DFT results

Compound & Symmetry & System & Functional & Remark & Result & expt. \\
\hline
Zr$_3$GeO$_8$ & Pmmm, orthorhombic & +2% uniaxial deformation along [010] & r2SCAN & - & volume 12 Å³/atom & unstrained Zr3GeO8 (I-42m): volume 10.91 Å³/atom (diffraction) \\
1T-tin diselenide & P-3m1, trigonal & (0001)-plane biaxial strain: -0.5% & PBE+D3(BJ) & - & energy relative to the unstrained cell 0.455 meV/atom; mean in-plane stress, positive in tension -0.569 GPa & - \\
Hf$_3$NbO$_8$ (hafnium niobium oxide) & Amm2, orthorhombic & (001)-plane biaxial strain: +1.5% & WC & - & energy relative to the unstrained cell 8.782 meV/atom; mean in-plane stress, positive in tension 8.738 GPa & - \\
PdNiP (palladium nickel phosphide) & P-62m, hexagonal & - & PET-OMat-S (machine-learned potential) & - & volume 13 Å³/atom & - \\
TaZnB$_4$ (tantalum zinc boride) & Pmmm, orthorhombic & in the unit cell of TaAlB$_4$ & PBEsol & - & density of states at the Fermi level 0.174 states/eV per atom & - \\
Ta$_3$SnS$_6$ (tantalum tin sulfide) & P6$_3$/mcm, hexagonal & - & SevenNet-0 (machine-learned potential) & - & volume 22 Å³/atom & - \\
Nd$_3$CoAlS$_7$ (neodymium cobalt aluminum sulfide) & P6$_3$, hexagonal & - & PBE & - & lattice constant a 9.822 Å; lattice constant c 6.228 Å & - \\
Na4CdTl3 & P-4m2 & - & PBEsol & doubtful & density of states within about 0.2 eV of the Fermi level 0.248 states/eV per atom & - \\